DFT results

crystal & symmetry & system & method & mean atomic volume [Å³/atom] & observed \\
\hline
willemite-II Si3N4 & I-43d & -1% biaxial strain in the (001) plane & MACE-MPA-0 (machine-learned potential) & 9.7 & unstrained Si3N4 (P63/m): volume = 10.39 Å³/atom (200 K, diffraction) \\
AlIn3O6 & R3, rhombohedral & R3 ordering, 50% unlike pairs & SevenNet-0 (machine-learned potential) & 12.0 & - \\
Mo & Im-3m & - & revTPSS & 15.5 & volume = 15.59 Å³/atom (diffraction) \\
Sc2O3 & R3m & -1% uniaxial strain along [1-100] & PBEsol & 12.0 & unstrained Sc2O3 (Ia-3): volume = 11.80 Å³/atom (diffraction) \\
C15 MgZn2 & Fd-3m & - & PBEsol & 15.9 & MgZn2 (P63/mmc): volume = 16.23 Å³/atom (diffraction) \\
tetragonal titanium dihydride & - & under biaxial strain of +0.5% in the (110) plane & LDA & 6.8 & unstrained TiH2 (I4/mmm): volume = 7.25 Å³/atom (diffraction) \\
Nb2TiCN2 & P3m1, trigonal & uniaxial strain ∥ [11-20]: +2.4% & PBEsol & 10.4 & - \\
ilmenite-type lithium metaarsenate & - & - & r²SCAN & 9.5 & volume = 9.48 Å³/atom (diffraction) \\
CuPt-ordered Ga2PAs & - & - & GFN1-xTB (tight binding) & 23.2 & - \\
Sn3SiC2 & P3m1 & at 2 GPa & rVV10 & 19.0 & - \\
In3Ga3AlP7 & R3m & - & PBE & 23.2 & - \\
Cu3Mn3AsSb2 & P3m1 & - & PBEsol & 17.1 & - \\
BaSrNb2O6 & Fm-3m & -1.5% biaxial strain in the (001) plane & MACE-MPA-0 (machine-learned potential) & 13.6 & - \\
CdSrBaAs2 & P3m1, trigonal & - & PBEsol & 29.9 & - \\
orthorhombic dinickel germanide & - & - & PBE & 12.0 & - \\
Li2TiO3 (lithium metatitanate) & C2/c, monoclinic & - & PBE & 8.9 & - \\
ZnSiN2 & P3m1 & at 1.5 GPa & LDA & 10.1 & - \\
Au4MgS6 & R-3m, rhombohedral & - & PBE & 26.6 & - \\
NbFeB & Fmmm & - & PET-OMat-S (machine-learned potential) & 11.5 & NbFeB (P-62m): volume = 11.22 Å³/atom (diffraction) \\
Zn5MgSe6 & Pmm2, orthorhombic & - & PBEsol & 23.0 & - \\
HgNaP & P63mc, hexagonal & - & PBEsol & 25.3 & - \\
In3Al3As2Sb4 & P3m1 & - & PET-MAD-S 1.6 (machine-learned potential) & 30.0 & - \\
Zn5MgO6 & Cm, monoclinic & under biaxial strain of -0.75% in the (001) plane & PBE & 12.3 & - \\
Ni2CoFeB4 & Pmm2, orthorhombic & Pmm2 ordering, 60% unlike pairs & MACE-MPA-0 (machine-learned potential) & 7.9 & - \\